Calculated properties

formula, space group, system, experiment, method, remark, result
SnGeSe2, "Pm, monoclinic", -, -, DFT-PBEsol, -, bulk modulus 46 GPa
AgCuNiSn, "Pmm2, orthorhombic", under uniaxial strain of -3% in the [001] direction, -, DFT-PBE, -, distance from Cu to its farthest first-shell neighbor 2.950 angstrom; average Poisson strain 1.081 %
tetragonal HfO2, -, -, HfO2 (phase not stated): smallest direct gap = 5.9 eV, DFT-PBEsol, -, calculated smallest direct gap 4.754 eV
CdMnO2, R-3m, at 15 GPa, -, DFT (r2SCAN), doubtful, average DOS within approximately ±0.2 eV of the Fermi level 0.070 states/eV per atom; spin polarization around the Fermi energy 87.52 %
GeSi2N4, Cc, +1% biaxial strain in the (010) plane, -, DFT-PBE, -, calculated smallest direct gap 3.071 eV
Fe2CoNi, "P4/mmm, tetragonal", (001) in-plane biaxial strain of +1%, -, DFT-PBEsol, -, net magnetization 1.9 μ_B/atom
δ-TiN, -, -, volume = 9.51 Å³/atom (diffraction), vdW-DF-cx, -, volume 9 Å^3/atom
PdAl2, "Fm-3m, cubic", -, -, DFT-PBE, -, "calculated density 5.074 g/cm3; average nearest-neighbour interatomic distance 2.574 angstrom; unit-cell edge length a 5.943 angstrom; ⟨d_NN⟩ (Pd site, 8-fold coordination) 2.574 angstrom"
η-AuSn4, "Ccce, orthorhombic", (010) in-plane biaxial strain of +0.8%, -, DFT-PBE, -, distance from Sn to its farthest first-shell neighbor 3.089 angstrom; out-of-plane strain normal to (010) -1.155 %
AuCuSn2, Pmma, +3% uniaxial strain along [010], -, SevenNet-0 (machine-learned potential), -, strain energy E_s 1.622 meV per atom; axial stress under uniaxial loading (tensile positive) 0.741 GPa
PbZrO2Se, "P4/mmm, tetragonal", -, -, MACE-MPA-0 (machine-learned potential), -, C44 19.79 GPa
wurtzite InSb, P63mc, +1% biaxial strain in the (0001) plane, unstrained InSb (F-43m): volume = 34.12 Å³/atom (diffraction), DFT-PBEsol, -, volume 35 Å^3/atom